Calculated properties

Ba2AgN (space group No. 160) by r2SCAN + SOC => r2SCAN gap with the coupling 0.66 eV
NaInTaCl6 (space group No. 163) by r2SCAN+rVV10 => electrons per atom (filled shells, In 5s) 1.9, band centre from the valence band top (filled shells, In 5s) -3.49 eV, electrons per atom (filled shells, In 5p) 0.7, electrons per atom (filled shells, Ta 5d) 3.2, electrons per atom (filled shells, Cl 3p) 5.4, band centre from the valence band top (filled shells, Cl 3p) -4.72 eV
Sc3TlC (space group No. 221) by DFT-r2SCAN => permittivity at 633 nm (ε1) 16, permittivity at 633 nm (ε2) 19
ZrTi5Fe6 (space group No. 65) by DFT-r2SCAN => interband ε2 (3 eV) 33, interband ε2 (5 eV) 12
BaPu(AsO4)2 (space group No. 12) by DFT-r2SCAN => site moments (Pu) 3.51 μB
C2Br2F4 (space group No. 14) by r2SCAN+rVV10 => nearest neighbours (C–F) 1.34 Å, nearest neighbours (C–Br) 1.94 Å
Ba2La2O5 (space group No. 62) by DFT-r2SCAN => electron effective mass 0.61 m_e
La3BiO6 (space group No. 148) by DFT-r2SCAN => electron effective mass 3.30 m_e
Mn3V(PO4)6 (space group No. 146) by r2SCAN+U => mean Bader basin volume (Mn) 6.5 Å³, mean Bader basin volume (V) 6.0 Å³, mean Bader basin volume (P) 2.8 Å³, mean Bader basin volume (O) 14.8 Å³
BaBiBS4 (space group P21/m) by DFT-r2SCAN => volume 23.3 Å³/atom [experiment: BaBiBS4 (C2/m): volume = 24.76 Å³/atom (293 K, diffraction)]
LaNi4Ir (space group No. 65) by DFT-r2SCAN (remark: metallic, and in good metals electrons carry most of the heat) => bulk over shear modulus 2.29, longitudinal sound speed 4.88 km/s, transverse sound speed 2.56 km/s, mean sound speed 2.86 km/s, Debye temperature 348 K, minimum lattice thermal conductivity 0.93 W/(m K)
Rb4Cu2SbP (space group No. 38) by r2SCAN+rVV10 => energy above hull 26 meV/atom, cohesive energy 2.63 eV/atom, density 4.04 g/cm³, formation energy with spin-orbit coupling -0.393 eV/atom